When Ca₂SeS₂ (C2/m) is calculated with GGA-PBEsol, the min. optical phonon freq. at Γ (imag. as negative) is 87.79 1/cm.
We ran PET-OMat-S (machine-learned potential) on GaNi₂Cu₂Zr (Imm2) and found that its volume is 14 Å3/atom.
When TaV (Cmmm) (lattice fixed to that of VMo) is calculated with OFR2, the DOS near EF (about ±0.2 eV) is 1.512 states/eV per atom, the mean magnitude of the group velocity on the Fermi surface is 4.362 10⁵ m/s, the free-carrier plasma energy averaged over all directions is 8.390 eV and the ⟨ρλ⟩ (orientational average) is 3.750 10⁻¹⁶ Ω m².
We ran r²SCAN on Zn₃Cd₄S₅Te₂ (R3m) (remark: without LO-TO splitting) and found that its top zone-centre optical mode is 326 1/cm.
When germanium carbide (P4₂/mnm) is calculated with r²SCAN, the density is 5.622 g cm⁻³, the ⟨dNN⟩ is 1.951 Å, the a-axis length is 5.572 Å, the unit cell dimension c is 3.221 Å and the min. NN distance for Ge is 1.951 Å.
When PNO (Cc) ((001) in-plane biaxial strain of +3%, no out-of-plane cell relaxation) is calculated with HSE06+BSE, the Eb (lowest direct exciton) is 1.485 eV, the lowest bright exciton energy is 5.717 eV and the 589 nm refractive index with excitonic contributions included is 1.854.
We ran DFT-LDA on RhSc₂Mg (P4mm) (under an applied pressure of 6 GPa) and found that its magnetic moment per atom is 0.0 μ_B/atom.
We ran r²SCAN on Zn₂CuNiAg₂Ti₂ (P-4m2) and found that its density is 8.119 g cm⁻³, its ⟨dNN⟩ is 2.640 Å and its mean bond length between the Ag site and its 8 nearest neighbours is 2.657 Å.
When ScBiAs2O8 (Pnc2) is calculated with SevenNet-0 (machine-learned potential), the volume is 12 Å3/atom.
When Al₂SrS₂Se₂ (Cccm) is calculated with r²SCAN, the direction-averaged hole mass mh (harmonic mean) is 0.785 m_0.
We ran r²SCAN on B20 manganese monosilicide (P2₁3) (ε_biax = +1.5% in the (001) plane) and found that its magnetic moment per atom is 1.0 μ_B/atom. When unstrained MnSi (cubic B20, P213) is measured, the saturation moment per atom is 0.2 μB (single crystal, SQUID magnetometry).
When VCrO2 (R-3m) (on the lattice of VMoO2) is calculated with PBEsol+SOC, the magnetic moment per atom is 0.8 μ_B/atom.